C3Cl6 (P-1, No. 2); rVV10; volume 21.3 Å³ per atom
TaFeGa5 (P4/mmm, No. 123); LDA; volume 14.7 Å³ per atom
Co3AsO8 (R-3m), at 20 GPa; PBEsol; volume 9.0 Å³ per atom
CrPS2 (C2/m, No. 12); PBEsol (remark: doubtful: it relaxed to a cell whose proportions differ from the given one's by over 8%); volume 17.3 Å³ per atom
Ba2Si3O8 (P2_1, No. 4), (001)-plane biaxial strain: +1.5%; PBEsol+D3(BJ); volume 15.2 Å³ per atom [experiment: unstrained Ba2Si3O8 (P21): volume 15.67 Å³/atom (diffraction)]
PbHfO3 (Ima2, No. 46); HSE06; volume 15.0 Å³ per atom [experiment: PbHfO3 (Pbam): volume 14.12 Å³/atom (diffraction)]
Pb2LaTaO6 (R-3); MACE-MPA-0 (machine-learned potential); volume 16.0 Å³ per atom
ordered Mg0.5Zn0.5Se0.25Te0.75 (P3m1, No. 156); PBEsol; volume 28.8 Å³ per atom